Computed values

Calculations on Ga3TeSe2 (No. 8) with r²SCAN+D3(BJ) yield a cell volume per atom of 26.6 Å^3/atom. Calculations on Rb2Cs2TeHI (No. 44) with DFT-r2SCAN yield a cell volume per atom of 44.7 Å^3/atom. Calculations on Cu8NiCo3 (No. 164) with PET-OMat-S (machine-learned potential) yield a cell volume per atom of 11.4 Å^3/atom. Calculations on Ga3La2Sc (No. 123) with DFT-r2SCAN yield a cell volume per atom of 23.9 Å^3/atom. Calculations on NiV5 (No. 65) (at 6 GPa) with DFT-PBEsol yield a cell volume per atom of 12.1 Å^3/atom. Calculations on Lu2AsBi (No. 166) (biaxially strained by -1.2% in the (0001) plane) with DFT-r2SCAN yield a cell volume per atom of 25.7 Å^3/atom. With GFN1-xTB (tight binding), we obtain for In4GaP4Bi (No. 44) a cell volume per atom of 28.0 Å^3/atom. Calculations on Al6Ga2Ru (No. 189) with AM05 yield a cell volume per atom of 15.7 Å^3/atom. Calculations on KNO3 (potassium nitrate) (No. 155) with DFT (LDA) yield a cell volume per atom of 15.6 Å^3/atom. Experiment gives KNO3 (R3m) a volume of 15.92 Å³/atom (diffraction). With PET-OMat-S (machine-learned potential), we obtain for chalcopyrite MgGeSb2 a cell volume per atom of 32.6 Å^3/atom. Calculations on Ba2Ag2In (Immm) with DFT-PBEsol yield a cell volume per atom of 29.9 Å^3/atom. With DFT-r2SCAN, we obtain for TiSn (P63/mmc) a cell volume per atom of 22.2 Å^3/atom.